Simulation summary

compound; space group; case; functional; remark; calculated E_g [eV]; experimental value
Rb2CaThSe4; P2/m; -; r2SCAN+D3(BJ)+SOC; -; 2.31; -
AlGaTe3; Cc; -2% biaxial strain in the (100) plane; hybrid DFT (HSE06); -; 1.21; -
Y3C; R-3m; -; hybrid DFT (HSE06); -; 0.00; -
Ti2IrAl2; P-1; -; hybrid DFT (HSE06); -; 0.00; -
PNO; Cc; ε_biax = +3% in the (001) plane, all other strains zero; hybrid DFT (HSE06); -; 6.59; -
TaRuCoPt; P2/m; -; HSEsol; -; 0.00; -
Co2NiCu3Sn6; R-3; at 16 GPa; hybrid DFT (HSE06); -; 0.00; -
Pb2ZnSnSe4; P2/m; -; HISS; -; 0.00; -
ordered Ba0.5Sr0.5MoO4; Pm; -0.8% (100) biaxial strain; hybrid DFT (HSE06); -; 5.68; Ba0.5Sr0.5MoO4 (alloy, I41/a): band gap = 4.71 eV (nanostructure, UV-visible absorption)
FeSb2; I4/mcm; fixed FeBi2 cell; hybrid DFT (HSE06); -; 0.00; unstrained FeSb2 (marcasite, Pnnm): band gap = 0.03 eV (single crystal, electrical resistivity)
La2ZnGa; Pmm2; -; optB88-vdW; -; 0.00; -
VB3; R-3m; -; hybrid DFT (HSE06); -; 0.00; -
NaCeS2; R-3m; fixed NaCeSe2 cell; LDA+SOC; doubtful: so small a gap may close between the k-points; 0.04; -
MgCd2S2Te; P3m1; -; hybrid DFT (HSE06); -; 1.01; -
wurtzite ZnSe; -; -; hybrid DFT (HSE06); -; 2.47; band gap = 2.8 eV (wurtzite, 0 K, direct)
CeZn2GaAl; Imm2; -; DFT (r2SCAN); -; 0.00; -